Q: What does HSE06@PBE give for Cs4HgCdTe2 (R-3m, no. 166)?
A: The theoretical Eg^dir is 2.365 eV.

Q: What does HSE06 give for rutile-type ZrO2?
A: The theoretical Eg^dir is 5.187 eV.
Experiment gives ZrO2 (monoclinic, P21/c) a smallest direct gap of 5.3 eV (electron energy loss spectroscopy).

Task: estimate the HSE06@PBE result for Cs2NaAuCl6 (I4/mmm, no. 139) (-1.2% biaxial strain in the (110) plane).
Answer: theoretical Eg^dir 2.160 eV

Q: What does PBE give for K5CuSe3 (P-62m, no. 189) (-0.75% biaxial strain in the (0001) plane)?
A: The theoretical Eg^dir is 0.688 eV.

Task: estimate the PBE0@PBE result for CsI (Fm-3m, no. 225).
Answer: theoretical Eg^dir 5.707 eV
In the lab, CsI (B2 (CsCl-type), Pm-3m) shows a band gap of 6.3 eV.

Q: What does HSE06 give for Al7As3Sb4 (Cm)?
A: The theoretical Eg^dir is 1.711 eV.

Task: estimate the PBE+D3(BJ) result for matlockite-type BaFI (P4/nmm).
Answer: theoretical Eg^dir 4.180 eV

Task: estimate the PBEsol result for RbKH4N2 (Pm, no. 6) (-1.5% uniaxial strain along [100]).
Answer: theoretical Eg^dir 2.309 eV

Q: What does r2SCAN give for monoclinic Na3ScF6 (+2% biaxial strain in the (001) plane)?
A: The theoretical Eg^dir is 7.730 eV.

Task: estimate the GLLB-SC result for an isolated sheet of ordered In0.75Ga0.25Te (+1.5% biaxial strain in its plane).
Answer: theoretical Eg^dir 1.888 eV

Task: estimate the HSE06 result for Li3VO4 (Pmn21, no. 31) (at 12 GPa).
Answer: theoretical Eg^dir 4.829 eV
Measurements on Li3VO4 (Pmn21) at ambient pressure find an optical gap of 3.87 eV (single crystal, UV-visible transmission edge).

Q: What does PBE+D3(BJ) give for trigonal Se?
A: The theoretical Eg^dir is 0.449 eV.
In the lab, it shows a smallest direct gap of 1.95 eV (at an unstated temperature).